DFT results

Within r²SCAN, Li₂UPt₂ (space group I4/mmm) is found to have an average volume per atom of 17.3 Å3/atom. Within r²SCAN, RbMn₂N₂ (space group I4/mmm) is found to have an average volume per atom of 16.0 Å3/atom. lithium tungstate (space group I4̄2d) was studied in GGA-PBE, where its average volume per atom equals 13.1 Å3/atom. In experiments on Li2WO4 (C2/c), the volume is 10.36 Å³/atom (diffraction). Within HSE06, Na₂CuAs (space group Cmcm) is found to have an average volume per atom of 21.2 Å3/atom. Within GGA-PBEsol, LuSc2Co (space group Cmcm) is found to have an average volume per atom of 20.4 Å3/atom. EuAuIn₂ (space group Cmcm) was studied in r²SCAN, where its average volume per atom equals 24.5 Å3/atom. Experimentally, it has a volume of 24.37 Å³/atom (diffraction). Mn₇S₂Cl₁₀ (space group C2/m) was studied in r2SCAN+U, where its average volume per atom equals 23.0 Å3/atom. B4SeS3 (space group P-3m1) was studied in r²SCAN, where its average volume per atom equals 15.4 Å3/atom. Within r2SCAN+rVV10, K2CuRhBr6 (space group R-3) (no spin) is found to have an average volume per atom of 26.0 Å3/atom. lanthanum oxysulfate (space group C2/c) was studied in r²SCAN, where its average volume per atom equals 13.8 Å3/atom. Within r²SCAN, Sr₂NiRhO₆ (space group I4/m) is found to have an average volume per atom of 11.9 Å3/atom. Within r²SCAN, La₅CAs₃ (space group P6₃/mcm) (non-spin-polarized) is found to have an average volume per atom of 26.3 Å3/atom.